Computed values

Task: estimate the DFT-r2SCAN result for ordered Sr0.5Ca0.5Co2As2 (Cmmm, #65).
Answer: calculated density 6.37 g/cm³, energy relative to competing phases 13 meV per atom, crystal binding energy relative to isolated atoms 4.02 eV/atom and DOS(EF) 0.50 per eV per atom

Q: What does r2SCAN+U give for FeScO3 (Pnma)?
A: The shear modulus of elasticity is 90 GPa and the Young's modulus E is 235 GPa.

Q: What does DFT-r2SCAN give for Ba3RhO5 (Immm)?
A: The occupied O p-band center is -2.59 eV.

Q: What does r2SCAN+U give for Cl7Co2Fe (P1, #1)?
A: The heat of formation is -1.03 eV/atom.

Q: What does DFT-HSE06 give for K5Na7O6 (P1, #1)?
A: The calculated electronic band gap is 3.11 eV.

Q: What does r2SCAN+U give for CaMnO2 (P21/m, #11)?
A: The largest site-resolved magnetic moment is 4.29 μB, the Js is 0.00 T and the energy gain of the FM state over the most stable alternative spin configuration is -15 meV per magnetic atom.

Q: What does DFT-HSE06 give for Br2HTlV (Cmcm, #63)?
A: The mean atomic volume is 25.6 Å³/atom.

Q: What does DD-r2SCANH with spin-orbit coupling give for BaF6Pb2 (I4/mmm, #139)?
A: The calculated electronic band gap is 6.87 eV.

Q: What does DFT-PBE give for B4CoCr5 (P4/m, #83)?
A: The mean atomic volume is 8.8 Å³/atom.

Task: estimate the DFT-PBE result for InOPr3 (Pm-3m, #221) (remark: 4f moments left out).
Answer: net spin moment 0.00 μ_B/atom

Q: What does PBE against the same mixture give for CsMnTe2 (I-4m2, #119) (compare: mixture)?
A: The ΔE_PBE vs. competing-phase mixture is 141 meV per atom.

Q: What does DFT-r2SCAN give for BeMn (P63mc, #186)?
A: The heat of formation is -0.05 eV/atom.

Q: What does the RPA on formation and cohesion (on PBEsol's orbitals) give for MgNi2Sb (Fm-3m)?
A: The ACFDT-RPA formation energy is -0.27 eV/atom.

Task: estimate the DFT-r2SCAN result for Ti3In (Pmmn).
Answer: shear modulus of elasticity 57 GPa and Young's modulus E 146 GPa

Q: What does DFT-HSE06 give for vacancy-ordered double perovskite Cs2ZrBr6 (Fm-3m)?
A: The calculated direct band gap is 3.86 eV.
As measured, Cs2ZrBr6 (Fm-3m) has an optical gap of 3.76 eV (nanostructure, UV-visible absorption onset).

Q: What does DFT-HSE06 give for CdGa4Sb4Te (Imm2, #44)?
A: The calculated direct band gap is 0.86 eV.
In the lab, CdGa4Sb4Te (alloy, F-43m) shows a band gap of 0.8 eV (300 K, handbook value).

Q: What does DFT-r2SCAN give for CoH2Ni2 (P-3m1, #164)?
A: The net spin moment is 0.44 μ_B/atom.

Task: estimate the r2SCAN+rVV10 result for AgTcF7 (P-1).
Answer: mean atomic volume 14.1 Å³/atom

Task: estimate the rev-vdW-DF2 result for Tl3SI (P4/nmm).
Answer: net spin moment 0.00 μ_B/atom

Task: estimate the DFT-PBEsol result for Li2Y3CuGe3 (Amm2).
Answer: net spin moment 0.00 μ_B/atom

Task: estimate the r2SCAN+U result for Fe2GeO5 (I41/amd).
Answer: calculated electronic band gap 1.73 eV

Task: estimate the DFT-r2SCAN result for Sr2FeO4 (I4/mmm) (remark: the magnetic order is undecided).
Answer: net spin moment 0.54 μ_B/atom

Q: What does DFT-r2SCAN give for Y4Rh7Ge6 (Im-3m)?
A: The calculated density is 8.60 g/cm³, the energy relative to competing phases is -33 meV per atom, the crystal binding energy relative to isolated atoms is 5.58 eV/atom and the DOS(EF) is 0.51 per eV per atom.

Q: What does DFT-HSE06 give for PbSe (I41/amd, #141)?
A: The calculated direct band gap is 1.34 eV.
In the lab, PbSe (rocksalt, Fm-3m) shows a smallest direct gap of 0.29 eV (300 K, direct).

Q: What does DFT-r2SCAN give for CdCl2-type Cl2Ni?
A: The heat of formation is -1.07 eV/atom.
Experiment gives Cl2Ni (R-3m) a formation enthalpy of -305 kJ/mol (trigonal, 298 K).

Q: What does DFT-r2SCAN give for BiRhSe (P213, #198)?
A: The shear modulus of elasticity is 63 GPa and the Young's modulus E is 158 GPa.

Q: What does DFT-HSE06 give for CuMnBr4 (I-4)?
A: The heat of formation is -0.86 eV/atom.

Task: estimate the r2SCAN+U result for F2Fe (C2/m, #12).
Answer: calculated density 4.29 g/cm³ and energy relative to competing phases 48 meV per atom
Experiment gives F2Fe (rutile, P42/mnm) a density of 4.28 g/cm³.

Q: What does DFT-r2SCAN give for RbLaFe4As4 (P4/mmm)?
A: The net spin moment is 0.00 μ_B/atom.

Q: What does DFT-PBE give for BaCoF4 (Cmc21, #36)?
A: The calculated direct band gap is 0.75 eV.

Task: estimate the DFT-r2SCAN result for MnCo3B4 (Pmm2).
Answer: B0 262 GPa

Q: What does DFT-r2SCAN give for Pb2GaOsO6 (C2/m)?
A: The calculated density is 10.46 g/cm³ and the crystal binding energy relative to isolated atoms is 4.73 eV/atom.